Computed values

- manganotapiolite (manganese tantalate): PBE (remark: doubtful) hole mass (harmonic mean over directions) 1.687 m_e
- rhodochrosite (manganese carbonate) in #167, -1.5% biaxial (10-10) strain at constant perpendicular cell length: SCAN largest spin moment on one atom 4.543 μB [experiment: unstrained MnCO3 (calcite, R-3c): ordered moment = 5 μB (for Mn)]
- Ta8C3N5 in #25, Pmm2-type order, 46% pairs of dissimilar atoms: LDA (remark: doubtful: it includes the strain energy of another functional's geometry) formation energy -1.06 eV/atom
- W4SSe7 in #156, -2.4% (0001) biaxial strain: PBE+D3(BJ) (remark: doubtful) hole mass (harmonic mean over directions) 1.256 m_e
- AuScO2 in #194, -1.5% (0001) biaxial strain: GLLB-SC hole mass (harmonic mean over directions) 0.684 m_e
- Ge2Y2Te5 in #164, -3% (0001) biaxial strain: rev-vdW-DF2 strain normal to the (0001) plane 2.055 %
- wurtzite zinc oxide: GLLB-SC calculated band gap 2.24 eV [experiment: band gap = 3.28 eV (powder, 300 K, photoluminescence)]
- Si3Ge3N8 in #6, -0.5% (001) biaxial strain: LDA hole mass (harmonic mean over directions) 1.225 m_e
- Sr2RhO2S2 in #44, +2% (001) biaxial strain: MACE-MPA-0 (machine-learned potential) (remark: doubtful: it relaxed to a cell whose proportions differ from the given one's by over 8%) energy relative to the unstrained cell 4.405 meV/atom, mean in-plane stress, positive in tension 1.834 GPa
- CoZnO2 in #156, +1.5% (0001) biaxial strain: PBE (remark: not the ground state) lattice constant a 3.289 Å, lattice constant c 5.238 Å, density 5.288 g/cm³, mean distance to the nearest neighbour 1.993 Å, shortest distance from O to its first shell of neighbours 1.988 Å, longest distance from O to its first shell of neighbours 2.011 Å
- TaRhCo2 in #123, +1.5% (100) biaxial strain: PBEsol volume 12.7 Å³/atom
- CsCuBr3 (cesium copper tribromide) in #20, -1.5% biaxial (010) strain at constant perpendicular cell length: PBEsol calculated smallest direct gap 0.313 eV
- AlGaCO in #160, 20 GPa: HSE06+SOC (remark: doubtful: the gap is so narrow that the bands may be crossed or inverted) calculated smallest direct gap 0.066 eV
- Bi3SbTe6, two-dimensional crystal, uniaxial strain εxx = +2.4%, x ∥ shortest lattice vector: HSE06@PBE ionization potential 5.58 eV
- 14H-silicon carbide, +0.5% (10-10) biaxial strain: r2SCAN energy relative to the unstrained cell 0.893 meV/atom, mean in-plane stress, positive in tension 2.840 GPa
- GaN (gallium nitride) in #187, 10 GPa: PBE (remark: doubtful: it includes the strain energy of another functional's geometry) enthalpy relative to the P63/mmc structure 638.7 meV/atom
- Nd3FeCrSe7 in #173: PBE lattice constant a 10.31 Å, lattice constant c 6.453 Å
- SnSrTi2O6 in #225: LDA formation energy -3.10 eV/atom
- Mg2ZnO3 in #164, +2% axial strain in the [0001] direction: PBEsol hole mass (harmonic mean over directions) 1.044 m_e
- TiNiSi4 in #166: MACE-MPA-0 (machine-learned potential) volume 14.8 Å³/atom
- Ta3Ni8Al in R3m: PET-OMat-S (machine-learned potential) elastic constant C44 74.91 GPa
- Si2CGe in #115: MACE-MPA-0 (machine-learned potential) (remark: doubtful: it relaxed to a cell whose proportions differ from the given one's by over 8%) formation energy 0.19 eV/atom
- Hf3TiAlSi3 in #6: PET-OMAD-S (machine-learned potential) bulk modulus 135 GPa
- fcc copper: r2SCAN density of states within about 0.2 eV of the Fermi level 0.285 states/eV per atom, mean Fermi velocity 11.42 10⁵ m/s
- CoRh in #63: PET-OMat-S (machine-learned potential) (remark: not the ground state) shear modulus (Hill average) 93.31 GPa, Young's modulus (Hill average) 236.1 GPa, Poisson's ratio (Hill average) 0.265, longitudinal speed of sound in a polycrystal 5.260 km/s, transverse speed of sound in a polycrystal 2.974 km/s, elastic Debye temperature 421.7 K
- CuAu-type copper indium diselenide, -2% (001) biaxial strain: PET-OMat-S (machine-learned potential) lowest optical phonon at the zone centre (negative if imaginary) 48.38 cm⁻¹
- Ga5AlN6 in #8: WC electron effective mass 0.20 m_e
- cubic perovskite CsHgF3 in #221, +2.4% (001) biaxial strain: HSE06@PBE calculated smallest direct gap 4.803 eV
- SrPbZrTiO6 in #25, +1.5% axial strain in the [001] direction: PBE volume 14.0 Å³/atom
- CdZnSSe in #156: PBE volume 24.8 Å³/atom
- BaSrTi2O6 in Pm: r2SCAN electron effective mass 0.91 m_e
- CSi7 in #38, 1.5 GPa: PET-OMat-S (machine-learned potential) volume 17.3 Å³/atom